DFT results

LDA gives MgGeO2 (P4/nmm, No. 129) a volume of 12.5 Å³/atom.
revTPSS gives calcium titanium palladium phosphide (CaTiPd4P4) (C2/m, No. 12) (remark: doubtful: it includes the strain energy of another functional's geometry) a formation energy of -0.66 eV/atom.
HSE06 predicts that nickel sodium fluoride (NiNaF3) (Pm-3m, No. 221) (remark: doubtful) has a theoretical band gap of 0.00 eV.
WC predicts that tantalum niobium vanadium oxide (TaNb2VO10) (Pm, No. 6) has a theoretical band gap of 0.98 eV.
PBEsol+D3 predicts that Cd2SSe (P-4m2, No. 115) (+1% uniaxial strain parallel to [100]) has an energy relative to the unstrained cell of 0.358 meV/atom and a uniaxial stress, positive in tension of 0.439 GPa.
PBEsol predicts that RuNbN2Br2 (P-6m2, No. 187) has a volume of 17.1 Å³/atom.
PET-OMat-S+D3(BJ) (machine-learned potential) gives Ca2SeSO6 (Pmn21) (+3.6% biaxial strain in the (001) plane) a volume of 14.6 Å³/atom.
LDA predicts that aluminum gallium phosphide (AlGaP2) (P-4m2, No. 115) (same cell size and shape as AlGaAs2) (remark: without LO-TO splitting) has a highest zone-center phonon of 384 cm-1.
PBE predicts that magnesium zinc oxide (Mg3ZnO4) (Pm-3m, No. 221) (+1% uniaxial strain parallel to [110]) has an energy relative to the unstrained cell of 0.710 meV/atom and a uniaxial stress, positive in tension of 2.557 GPa.
PBEsol gives titanium niobium nitride (TiNbN2) (P4/mmm, No. 123) a volume of 9.9 Å³/atom.
PBEsol predicts that FeCu2SiTe4 (Fmm2, No. 42) (under biaxial strain of +1.6% in the (001) plane, other dimensions fixed) has a magnetic moment of 0.00 μB/atom.
PW91 predicts that the Fe-Co-Mn-Ni compound FeCoMnNi (Pmmm, No. 47) (same cell size and shape as FeCoPtNi) has a magnetic moment of 2.04 μB/atom. As measured, unstrained FeCoMnNi (fcc, Fm-3m) has a saturation moment per atom of 0.19 μB (as-cast, not at 0 K).
optB88-vdW predicts that rock-salt TaC (Fm-3m, No. 225) has a bulk modulus of 324 GPa. Experimentally, it has a bulk modulus of 344 GPa (room-temperature experiment of Brown et al. 1966).
LDA gives Ti3Mo3C2N4 (P3m1) a density of states within about 0.4 eV of the Fermi level of 0.416 states/eV per atom.
rev-vdW-DF2 gives GeSnO2 (P4/nmm, No. 129) an elastic constant C11 of 95.83 GPa, an elastic constant C12 of 97.72 GPa, an elastic constant C13 of 15.29 GPa, an elastic constant C33 of 33.60 GPa and an elastic constant C44 of 17.44 GPa.
PET-OMat-S (machine-learned potential) gives iridium platinum nickel silicide (IrPt2NiSi4) (Pm, No. 6) a shear modulus (Hill average) of 81.60 GPa, a Young's modulus (Hill average) of 213.3 GPa, a Poisson's ratio (Hill average) of 0.307, a longitudinal speed of sound in a polycrystal of 5.191 km/s, a transverse speed of sound in a polycrystal of 2.739 km/s and an elastic Debye temperature of 374.9 K.
PBE predicts that an isolated sheet of SnNbSe2Te2 (biaxial in-plane strain ε = +2.4%) has a density of states within about 0.2 eV of the Fermi level of 0.434 states/eV per atom, an energy relative to the unstrained cell of 7.588 meV/atom and a mean in-plane stress, positive in tension of 1.160 N/m.
GLLB-SC gives OsRuAs4 (P2/m) (+1.5% uniaxial strain along [001]) a theoretical band gap of 0.73 eV.
PBE gives barium aluminum tantalum oxide (Ba2AlTaO6) (P4/mmm, No. 123) (remark: without LO-TO splitting) a highest zone-center phonon of 675 cm-1.
PBEsol predicts that SnCa6GeO2 (P4/mmm, No. 123) (ε_biax = +1.2% in the (001) plane) has an energy relative to the unstrained cell of 2.494 meV/atom and a mean in-plane stress, positive in tension of 1.657 GPa.
GFN1-xTB (tight binding) predicts that Co3Ni2Si10 (Immm) (+3% biaxial strain in the (001) plane) has a volume of 14.4 Å³/atom.
Tersoff (force field) predicts that 3C-SiC (F-43m) (-2% biaxial strain in the (111) plane) has an energy relative to the unstrained cell of 15.96 meV/atom and a mean in-plane stress, positive in tension of -12.79 GPa.
PBE gives scandium gallium oxide (ScGaO3) (R32, No. 155) (ε_biax = +1.2% in the (0001) plane) a lattice constant a of 5.263 Å, a lattice constant c of 13.95 Å, a density of 4.844 g/cm³, a mean distance to the nearest neighbour of 2.025 Å, a shortest distance from O to its first shell of neighbours of 1.999 Å and a longest distance from O to its first shell of neighbours of 2.231 Å.
PBEsol gives the Rh-Zr compound RhZr (Pm-3m, No. 221) a formation energy of -0.76 eV/atom.
MACE-MPA-0 (machine-learned potential) gives scandium aluminum oxide (ScAlO3) (C2/m, No. 12) a bulk modulus of 160 GPa. Experimentally, ScAlO3 (orthorhombic perovskite, Pnma) has a bulk modulus of 232 GPa (298 K).
LDA gives AsScSeTe2 (R3m) a volume of 25.2 Å³/atom.
PBEsol predicts that the Mo-Al compound Mo3Al (Fm-3m, No. 225) (remark: without LO-TO splitting) has a highest zone-center phonon of 330 cm-1.
PBE gives barium bismuth niobium oxide (Ba2BiNbO6) (P4/mmm, No. 123) (at 6 gigapascals) a lattice constant a of 4.266 Å, a lattice constant c of 8.508 Å, a density of 7.212 g/cm³, a mean distance to the nearest neighbour of 2.242 Å, a shortest distance from Nb to its first shell of neighbours of 1.917 Å and a longest distance from Nb to its first shell of neighbours of 2.133 Å.
r2SCAN+D4 predicts that Cd5S4Se (R3m) has a hole mass (harmonic mean over directions) of 0.401 m_e.
PBEsol gives the Pd-Hg-Ag compound Pd2HgAg (C2/m, No. 12) (ε_biax = +2% in the (010) plane) a volume of 16.6 Å³/atom.
PBEsol gives NiLiF3 (Pm-3m) (remark: doubtful) a formation energy of -1.88 eV/atom.
PBEsol predicts that niobium tin oxide (Nb2SnO6) (P-3m1, No. 164) (at 6 gigapascals) has a theoretical band gap of 0.74 eV. In the lab, Nb2SnO6 (C2/c) at ambient pressure shows an optical gap of 2.3 eV (powder, diffuse reflectance).